Calculated properties

- antifluorite magnesium stannide [Fm-3m]: revPBE isotropic shear modulus 27.4 GPa, polycrystalline elastic modulus E 66.5 GPa, isotropic transverse contraction ratio 0.214, elastic stiffness constant C11 69.7 GPa, elastic stiffness constant C12 23.3 GPa, elastic stiffness constant C13 23.3 GPa [experiment: shear modulus = 34.2 GPa (single crystal, isotropic average of measured single-crystal elastic constants), C11 = 82.4 GPa, C12 = 20.8 GPa (300 K)]
- Bi1 Er1 Pd1 [F-43m]: r2SCANh isotropic shear modulus 45.0 GPa, polycrystalline elastic modulus E 116 GPa, isotropic transverse contraction ratio 0.291, elastic stiffness constant C11 147 GPa, elastic stiffness constant C12 65.5 GPa, elastic stiffness constant C13 65.5 GPa [experiment: Young's modulus = 110 GPa (half-Heusler, polycrystal, PEM)]
- Fe1 Ge1 H6 O6 [P1]: r2SCAN isotropic shear modulus 51.0 GPa, polycrystalline elastic modulus E 127 GPa, isotropic transverse contraction ratio 0.248
- MgO (magnesia): PBE0 isotropic shear modulus 133 GPa, polycrystalline elastic modulus E 314 GPa, isotropic transverse contraction ratio 0.186, elastic stiffness constant C11 306 GPa, elastic stiffness constant C12 97.5 GPa, elastic stiffness constant C13 97.5 GPa [experiment: shear modulus = 130 GPa (rock salt, 293 K), Young's modulus = 303.4 GPa (ceramic), Poisson's ratio = 0.18 (298 K), C11 = 293 GPa (cubic, single crystal, 298 K), C12 = 93 GPa (periclase, single crystal, 298 K, adiabatic)]
- skutterudite rhodium triarsenide: vdW-DF-cx isotropic shear modulus 77.5 GPa, polycrystalline elastic modulus E 194 GPa, isotropic transverse contraction ratio 0.248, elastic stiffness constant C11 242 GPa, elastic stiffness constant C12 71.4 GPa, elastic stiffness constant C13 71.4 GPa
- cubic cadmium(II) fluoride: PBEsol isotropic shear modulus 30.9 GPa, polycrystalline elastic modulus E 84.7 GPa, isotropic transverse contraction ratio 0.370, elastic stiffness constant C11 183 GPa, elastic stiffness constant C12 71.5 GPa, elastic stiffness constant C13 71.5 GPa [experiment: shear modulus = 33 GPa, Poisson's ratio = 0.36 (fluorite, 295 K, Hill average of single-crystal constants, ultrasonic pulse), C11 = 184 GPa (cubic), C12 = 66.74 GPa]
- CTGS (catangasite): r2SCAN+D3 isotropic shear modulus 43.0 GPa, polycrystalline elastic modulus E 115 GPa, isotropic transverse contraction ratio 0.335, elastic stiffness constant C11 164 GPa, elastic stiffness constant C12 80.7 GPa, elastic stiffness constant C13 83.1 GPa [experiment: C11 = 156.3 GPa (impedance and pulse-echo), C12 = 83.15 GPa (4.2 K, ultrasonic pulse-echo), C13 = 85.5 GPa (impedance and pulse-echo)]
- Mg2Si (magnesium silicide) [Fm-3m]: vdW-DF3-opt2 isotropic shear modulus 46.1 GPa, polycrystalline elastic modulus E 108 GPa, isotropic transverse contraction ratio 0.172, elastic stiffness constant C11 117 GPa, elastic stiffness constant C12 23.9 GPa, elastic stiffness constant C13 23.9 GPa [experiment: shear modulus = 47.6 GPa (Voigt average from measured stiffnesses), Young's modulus = 117 GPa, Poisson's ratio = 0.18, C11 = 121 GPa, C12 = 22 GPa]